[PBEsol] NbCo5 (P-62m): bulk modulus K = 243 GPa
[HISS] A15 Ti3Hg (Pm-3n): volume per atom = 17.1 A^3/atom; vs observed: volume 17.44 Å³/atom (diffraction)
[PBEsol] tetragonal Ti3MoCo2 (P4/mmm): volume per atom = 13.5 A^3/atom
[r2SCAN] trigonal Ba3Sb2 (P-3m1): softest optical mode frequency at q = 0 (negative if unstable) = 59.90 cm-1, lattice thermal conductivity at 300 K, averaged over x, y and z = 1.033 W/m·K, in-plane (⊥ c) lattice thermal conductivity at 300 K = 1.053 W/m·K, c-axis lattice thermal conductivity at 300 K = 0.993 W/m·K, mean κ_lat of the monoisotopic crystal at T = 300 K = 1.035 W/m·K
[HSE06] tetragonal CaMgS2 (P4/mmm): formation energy = -1.85 eV per atom
[r2SCAN] Zr3Al3Si2C4 (P-3m1): volume per atom = 13.7 A^3/atom
[PBEsol] rhombohedral HgCd4SSe4 (R3m) (remark: doubtful: the gap is so narrow that the bands may be crossed or inverted): calculated energy gap = 0.02 eV
[HSE06+D3(BJ)] berndtite (SnS2) (P-3m1), +1.5% [1-100]/[0001] shear strain: calculated smallest valence-to-conduction band gap at the same k-point = 2.852 eV, ΔE vs. the undeformed cell = 0.200 meV per atom, shear stress τ = 0.197 GPa; vs observed: unstrained SnS2 (CdI2 type (C6), P-3m1): smallest direct gap 2.88 eV (direct transition, optical absorption)